Calculated properties

PtNiGeSi [Pmn21] by DFT (PBEsol) -> V/N 14.1 Å³/atom
ordered Al₀.₂₅In₀.₇₅As [P4̄3m, cubic] by PET-MAD-S 1.6 (machine-learned potential) -> V/N 26.9 Å³/atom
CaBe2Ge2 [P4/nmm] by DFT-LDA -> V/N 15.0 Å³/atom [measured: volume = 16.03 Å³/atom (diffraction)]
ordered Ga₀.₈Al₀.₂P [Imm2, orthorhombic] by DFT (PBE) -> V/N 20.9 Å³/atom
antifluorite Rb2Se [Fm-3m] by MACE-MPA-0 (machine-learned potential) -> V/N 45.8 Å³/atom [measured: volume = 42.97 Å³/atom (diffraction)]
MgMn6Ge6 [P6/mmm] by PET-OMat-S (machine-learned potential) -> V/N 14.3 Å³/atom
IrCuAl4 [I422] by PET-MAD-S 1.6 (machine-learned potential) -> V/N 15.1 Å³/atom
HfTiAs2Br2 [Pm] by DFT-LDA -> V/N 22.7 Å³/atom
SC16 gallium monoarsenide by Tersoff (force field) -> V/N 20.5 Å³/atom [measured: GaAs (F-43m): volume = 22.59 Å³/atom (diffraction)]
SnAlScPbO₆ [R3, rhombohedral] by DFT (PBEsol) -> V/N 11.9 Å³/atom
MgH₂WO₅ [P1̄, triclinic] by DFT (PBEsol) -> V/N 11.8 Å³/atom
magnesium metasilicate perovskite by DFT-LDA -> V/N 8.0 Å³/atom [measured: volume = 8.13 Å³/atom (diffraction)]
Fe3NiAs2 [Pmn21] by MACE-MPA-0 (machine-learned potential) -> V/N 12.7 Å³/atom
Sc2InAlO6 [R3] by DFT-LDA -> V/N 10.7 Å³/atom
FeMnLaGe₂ [I4̄m2, tetragonal] by MACE-MPA-0 (machine-learned potential) -> V/N 18.2 Å³/atom
Ru₂NbTi [P4/mmm, tetragonal] by DFT (PBE) -> V/N 15.2 Å³/atom
Si₃CSn₂ [Imm2, orthorhombic] by PET-OMAD-S (machine-learned potential) -> V/N 20.3 Å³/atom
Zn₂Hg₂BeTe₅ [R3m, rhombohedral] by PET-MAD-S 1.6+D3(BJ) (machine-learned potential) -> V/N 29.5 Å³/atom
HfO2 [P42/nmc] by DFT (PBE) -> V/N 11.0 Å³/atom [measured: HfO2 (P21/c): volume = 11.53 Å³/atom (diffraction)]
Mg3CdHg5Zn3S12 [P31m] by PET-MAD-S 1.6 (machine-learned potential) -> V/N 23.5 Å³/atom
MgO [Fm-3m] by PBE+D3(BJ) -> V/N 9.6 Å³/atom [measured: volume = 9.33 Å³/atom (diffraction)]
BiCoZr [F4̄3m, cubic] by DFT (PBE) -> V/N 20.1 Å³/atom
chalcopyrite silver gallium ditelluride by SevenNet-l3i5 (machine-learned potential) -> V/N 31.7 Å³/atom [measured: volume = 29.51 Å³/atom (diffraction)]
ordered HgSe₀.₄Te₀.₆ [R3m, rhombohedral] by Stillinger-Weber (force field) -> V/N 31.4 Å³/atom
ordered ScGa₀.₅Al₀.₅O₃ [R3, rhombohedral] by MACE-MPA-0+D3(BJ) (machine-learned potential) -> V/N 10.3 Å³/atom
CrSi2-type niobium digermanide by r2SCAN meta-GGA -> V/N 16.1 Å³/atom
Ni₃CoMoV [C2, monoclinic] by revPBE -> V/N 12.1 Å³/atom
Ni₂SrGe₂ [I4/mmm, tetragonal] by PET-MAD-S 1.6 (machine-learned potential) -> V/N 17.8 Å³/atom
fcc platinum by SevenNet-l3i5 (machine-learned potential) -> V/N 15.7 Å³/atom [measured: volume = 15.08 Å³/atom (diffraction)]
MoTaCN [P6̄m2, hexagonal] by DFT (PBEsol) -> V/N 12.1 Å³/atom
B1 magnesium telluride by PET-OMat-S (machine-learned potential) -> V/N 26.6 Å³/atom [measured: MgTe (P63mc): volume = 33.00 Å³/atom (diffraction)]
W₆Nb [C2/m, monoclinic] by PET-OMat-S (machine-learned potential) -> V/N 16.4 Å³/atom